{"formula": "rock-salt KCl", "sg": "Fm-3m", "case": "(001) surface, 12.5 Å film", "observed": "KCl (Fm-3m): ionisation energy = 8.6 eV (slow-electron absorption)", "xc": "PBEsol", "E_vac − E_VBM [eV]": 6.2}
{"formula": "Hf4ZrS10", "sg": "C2/m", "case": "sheet, 2 layers", "xc": "PBE+D3(BJ)", "E_vac − E_VBM [eV]": 6.3}
{"formula": "chalcopyrite GaCuS2(110) surface", "sg": "I-42d", "case": "3.8 Å film", "xc": "PBE", "E_vac − E_VBM [eV]": 5.8}
{"formula": "ReAgO4 scheelite(001) surface", "case": "8.7 Å film", "xc": "HSEsol", "E_vac − E_VBM [eV]": 8.7}
{"formula": "InYN2(100) surface", "sg": "P4/nmm", "case": "6.9 Å film", "xc": "PBEsol", "E_vac − E_VBM [eV]": 3.8}
{"formula": "4H-Ge(0001) surface", "sg": "P63/mmc", "case": "6.6 Å film, hydrogen-capped", "xc": "HSE06", "E_vac − E_VBM [eV]": 5.0}
{"formula": "Mg2CdZn2S5", "sg": "R3m", "case": "(11-20) surface, 5.9 Å film", "xc": "HSEsol", "E_vac − E_VBM [eV]": 6.7}
{"formula": "InScCs2F6(110) surface", "sg": "Fm-3m", "case": "13.4 Å film", "xc": "PBE", "E_vac − E_VBM [eV]": 5.5}
{"formula": "ordered Al0.5Ga0.5N(100) surface", "sg": "P-4m2", "case": "7.9 Å film", "xc": "PBE+D3(BJ)", "E_vac − E_VBM [eV]": 5.5}
{"formula": "Al2Ga2GeO8(001) surface", "sg": "C2/m", "case": "15.2 Å film", "xc": "PBEsol", "E_vac − E_VBM [eV]": 6.8}
{"formula": "zinc-blende InN(110) surface", "case": "7.1 Å film", "xc": "revTPSS", "E_vac − E_VBM [eV]": 5.2}
{"formula": "wurtzite MgTe(11-20) surface", "case": "16.0 Å film", "xc": "r2SCAN", "E_vac − E_VBM [eV]": 6.2}
{"formula": "BN", "case": "2D sheet", "xc": "PBE", "E_vac − E_VBM [eV]": 5.8}
{"formula": "YSc2N3", "sg": "Cmcm", "case": "(001) surface, 9.3 Å film", "xc": "PBE", "E_vac − E_VBM [eV]": 3.3}
{"formula": "GeSi2(11-20) surface", "sg": "P3m1", "case": "7.8 Å film, hydrogen-capped", "xc": "r2SCAN+rVV10", "E_vac − E_VBM [eV]": 4.8}
{"formula": "K3P(0001) surface", "sg": "P63/mmc", "case": "15.2 Å film", "xc": "PBE0@PBE", "E_vac − E_VBM [eV]": 2.9}
{"formula": "Al4P3As", "sg": "R3m", "case": "(11-20) surface, 5.9 Å film", "xc": "HSE06+D3(BJ)", "E_vac − E_VBM [eV]": 6.0}
{"formula": "SiGeN2O(100) surface", "sg": "P21", "case": "9.5 Å film", "xc": "r2SCAN", "E_vac − E_VBM [eV]": 7.0}
{"formula": "MgO", "sg": "Fm-3m", "case": "(110) surface, 15.0 Å film", "observed": "MgO (Fm-3m): ionisation energy = 6.7 eV (MIES)", "xc": "MS2", "E_vac − E_VBM [eV]": 4.8}
{"formula": "ordered AlP0.6As0.4(010) surface", "sg": "Imm2", "case": "9.8 Å film", "xc": "RPBE", "E_vac − E_VBM [eV]": 5.5}
{"formula": "WS3", "sg": "P4/ncc", "case": "2D sheet, 2 layers", "xc": "r2SCAN+D3(BJ)", "E_vac − E_VBM [eV]": 6.0}
{"formula": "theta-Al2O3", "sg": "C2/m", "case": "(100) surface, 11.5 Å film", "xc": "PBE+D3", "E_vac − E_VBM [eV]": 7.1}
{"formula": "beta-Si3N4(0001) surface", "case": "7.3 Å film", "xc": "r2SCAN+D4", "E_vac − E_VBM [eV]": 6.0}
{"formula": "Mo4SeS3Te4", "case": "W substituting for Mo (next to 2 S, 1 Se and 3 Te) in a sheet, 1 in 16", "xc": "PBEsol", "remark": "doubtful", "E_vac − E_VBM [eV]": 5.8}
{"formula": "HgCd2STe2(010) surface", "sg": "Imm2", "case": "8.9 Å film", "xc": "SCAN", "E_vac − E_VBM [eV]": 5.3}
{"formula": "Bi3Sb3Se4Te5", "case": "2D sheet", "xc": "PBE", "remark": "doubtful", "E_vac − E_VBM [eV]": 5.1}
{"formula": "AlAs", "case": "(110) film, about 12 Å thick, with P for the outermost As", "xc": "r2SCAN", "E_vac − E_VBM [eV]": 5.6}
{"formula": "AlGaIn2N4(010) surface", "sg": "Cm", "case": "5.0 Å film", "xc": "PBE", "E_vac − E_VBM [eV]": 5.2}
{"formula": "Al2InN2P(11-20) surface", "sg": "P3m1", "case": "6.9 Å film", "xc": "AM05", "E_vac − E_VBM [eV]": 4.8}
{"formula": "CsNC(010) surface", "sg": "Amm2", "case": "11.5 Å film", "xc": "PBEsol", "E_vac − E_VBM [eV]": 5.7}
{"formula": "rutile GeO2(101) surface", "sg": "P42/mnm", "case": "7.3 Å film", "xc": "LDA", "E_vac − E_VBM [eV]": 7.4}
{"formula": "SnGeSi4(010) surface", "sg": "Cm", "case": "8.0 Å film, hydrogen-capped", "xc": "HSE06", "E_vac − E_VBM [eV]": 5.1}